CsKZrF6 (space group No. 149) | MS-PBEl | volume per atom: 25.1 Å³/atom
Cd2HgZnSe3S (space group No. 25), -1.2% (001) biaxial strain | Stillinger-Weber (force field) | volume per atom: 25.4 Å³/atom
ceria (ceric oxide) (space group No. 225) | r2SCAN | volume per atom: 13.4 Å³/atom; vs expt.: volume = 13.19 Å³/atom (295 K, diffraction)
Ra2ZnTeO6 (space group No. 225) | r2SCAN | volume per atom: 14.2 Å³/atom
CaGa3Al4 (space group P4/mmm) | PET-OMat-S (machine-learned potential) | volume per atom: 20.2 Å³/atom
NbZr3N4 (space group No. 47) | r2SCAN | volume per atom: 11.7 Å³/atom
TaFeIr2 (space group No. 119) | rev-vdW-DF2 (remark: not the ground state) | volume per atom: 14.2 Å³/atom
HfZrRu2As2 (space group No. 115) | PET-OMAD-S (machine-learned potential) | volume per atom: 18.3 Å³/atom
Au4Se4Br3Cl (space group No. 1) | PET-MAD-S 1.6 (machine-learned potential) | volume per atom: 29.1 Å³/atom
CdSnO3 (space group R3c) | PET-OMat-S (machine-learned potential) | volume per atom: 13.0 Å³/atom
Y2ScInO (space group No. 123) | r2SCAN | volume per atom: 20.4 Å³/atom
ordered GaAs0.5P0.5 (space group No. 65) | HSE06 | volume per atom: 22.8 Å³/atom
NaAlZrO4 (space group No. 82) | LDA | volume per atom: 15.7 Å³/atom
CsLiZnF6 (space group No. 149) | HSE06 | volume per atom: 17.0 Å³/atom
BaRu2C2 (space group No. 139) | HSE06 | volume per atom: 16.3 Å³/atom
Ba3SiS5 (space group No. 140) | PBEsol | volume per atom: 25.8 Å³/atom; vs expt.: Ba3SiS5 (Pnma): volume = 27.44 Å³/atom (diffraction)
ZrCu2Zn (space group Fm-3m) | PBEsol | volume per atom: 14.3 Å³/atom; vs expt.: volume = 14.75 Å³/atom (diffraction)
Mo2Sn3Sb (space group No. 42) | PBEsol | volume per atom: 20.3 Å³/atom
Mg6ZnO7 (space group No. 139) | PBEsol | volume per atom: 9.4 Å³/atom
YCuC2 (space group Amm2) | MACE-MPA-0 (machine-learned potential) | volume per atom: 12.5 Å³/atom
Ca3NSb (space group Pm-3m), at 1.5 GPa | PET-OMAD-S+D3(BJ) (machine-learned potential) | volume per atom: 20.7 Å³/atom; vs expt.: Ca3NSb (Pm-3m) at ambient pressure: volume = 22.87 Å³/atom (diffraction)
Y2ScInN4 (space group Cmmm), -1% uniaxial strain along [010] | r2SCAN | volume per atom: 13.4 Å³/atom
HfTi3C2N2 (space group No. 139) | mBEEF | volume per atom: 10.3 Å³/atom
Y3Si (space group No. 221) | PET-OMat-S (machine-learned potential) | volume per atom: 25.3 Å³/atom
Cu3Ir4Pb2 (space group No. 164) | rVV10 | volume per atom: 16.7 Å³/atom
Rb4TlF5 (space group No. 79) | r2SCAN+D4 | volume per atom: 22.1 Å³/atom
BaAgZnGa2 (space group No. 119) | rMS-RPBEl | volume per atom: 23.0 Å³/atom
AuCu2 (space group No. 71) | PET-OMAD-S (machine-learned potential) | volume per atom: 13.3 Å³/atom
Mg2Sc2Ni (space group No. 139), -1% (001) biaxial strain | HSE06 | volume per atom: 20.3 Å³/atom
RuCu2Al2 (space group No. 8) | r2SCAN+rVV10+SOC | volume per atom: 12.9 Å³/atom
ordered Sn0.25Si0.75 (space group No. 10) | LDA | volume per atom: 22.5 Å³/atom
Hf2SnN (space group No. 166) | PBEsol | volume per atom: 16.5 Å³/atom